Calculated properties

PBE run on Ni3Sn4 [C2/m], -0.5% uniaxial strain along [010] finished: lattice parameter a = 12.33 Å, cell parameter along the b axis = 4.078 Å, length of lattice vector c = 5.281 Å, mass per unit volume = 8.428 g/cm^3, average nearest-neighbor distance = 2.609 Å, minimum distance from Ni to its nearest neighbors = 2.556 Å; vs observed: Ni3Sn4 (C2/m): a = 12.214, b = 4.06, c = 5.219 Å (diffraction, on the paper's own axes); unstrained Ni3Sn4 (C2/m): density 8.65 g/cm³ (298 K)
MACE-MPA-0 (machine-learned potential) run on Sr2ZrSnO6 [I4/m] (remark: without LO-TO splitting) finished: highest phonon wavenumber at q = 0 (without LO–TO splitting) = 727 cm-1
PBE run on PtPd2Ni3Si3 [Amm2], -1.6% biaxial strain in the (010) plane finished: volume per atom = 12.7 Å3/atom
PBEsol run on LaFeS3 [Pm-3m] finished: volume per atom = 18.3 Å3/atom
PBE+D3(BJ) run on WMo3S6Se2 [Cm] finished: calculated E_gap = 0.71 eV
PBEsol run on SrCaZrTiO6 [I-4], -2% uniaxial strain along [100] finished: calculated lowest direct bandgap = 2.866 eV
GLLB-SC run on TiSiC2 [P63mc] finished: calculated lowest direct bandgap = 2.004 eV
PET-MAD-S 1.6 (machine-learned potential) run on TiSiO4 [Cmmm] finished: B_0 = 255 GPa
r2SCAN run on half-Heusler MgCuSn finished: B_0 = 73 GPa
PBE run on BaPbRu2O6 [I-42m] finished: density of states within about 0.4 eV of the Fermi energy = 0.539 states/eV per atom, spin polarization near the Fermi level = -13.27 %, maximum site-projected spin moment = 0.885 μB
PBEsol run on ordered Ge1.5Si1.5N4 [P-6], +2% uniaxial strain along [0001] (remark: doubtful) finished: strain energy = 5.770 meV atom⁻¹
PET-OMAD-S+D3(BJ) (machine-learned potential) run on BaMg2Bi2 [P-3m1], +3% biaxial strain in the (0001) plane (remark: without LO-TO splitting) finished: highest phonon wavenumber at q = 0 (without LO–TO splitting) = 223 cm-1
PBE run on Tl4AgInH8 [Cmmm] finished: density of states within about 0.4 eV of the Fermi energy = 0.209 states/eV per atom
r2SCAN+D3(BJ) run on SrPbF4 [P4/nmm] finished: formation enthalpy = -3.34 eV/atom
PBE run on In5GaP2Sb4 [Cm] finished: volume per atom = 31.9 Å3/atom
HSE06@PBE run on Cs3TaNb2O9 [Cmmm] finished: calculated E_gap = 3.18 eV
WC run on TaW6 [I4/mmm] (remark: doubtful) finished: density of states within about 0.2 eV of the Fermi energy = 0.351 states/eV per atom
PBE run on InGaScSb3 [I4mm] finished: density of states within about 0.2 eV of the Fermi energy = 0.475 states/eV per atom
PET-OMat-S (machine-learned potential) run on ordered Cd0.5Hg0.5Se [P3m1], +1.5% uniaxial strain along [1-100] finished: strain energy = 0.858 meV atom⁻¹, axial stress under uniaxial loading (tensile positive) = 0.607 GPa
CHGNet 0.3.0 (machine-learned potential) run on bcc Fe [Im-3m] finished: Voigt–Reuss–Hill shear modulus = 25.63 GPa, Young's modulus (Voigt–Reuss–Hill average) = 71.33 GPa, elastic tensor component C11 = 111.3 GPa, elastic tensor component C12 = 108.3 GPa, elastic tensor component C44 = 78.39 GPa, polycrystalline Poisson's ratio ν (Hill average) = 0.391; vs observed: shear modulus 81.6 GPa (293 K, soft), Young's modulus 211 GPa (ferrite (bcc), 293 K, dynamic technique), C11 226 GPa (α, 298 K), C12 146 GPa (α, 298 K), C44 117 GPa (298 K, ambient conditions), Poisson's ratio 0.293 (293 K)
MACE-MPA-0 (machine-learned potential) run on Nb6GaSn [Pm-3] finished: volume per atom = 18.3 Å3/atom
PBE run on SnBi [Cmce], -1.5% uniaxial strain along [010] finished: lattice parameter a = 11.43 Å, cell parameter along the b axis = 6.386 Å, length of lattice vector c = 6.600 Å, mass per unit volume = 9.035 g/cm^3, average nearest-neighbor distance = 3.224 Å, minimum distance from Sn to its nearest neighbors = 3.119 Å
TPSS run on MgCdZn2O4 [P3m1] finished: electron band mass = 0.16 m_e
r2SCAN run on Ba3Ti2SnO9 [Cmmm], at 5 GPa finished: electron band mass = 2.05 m_e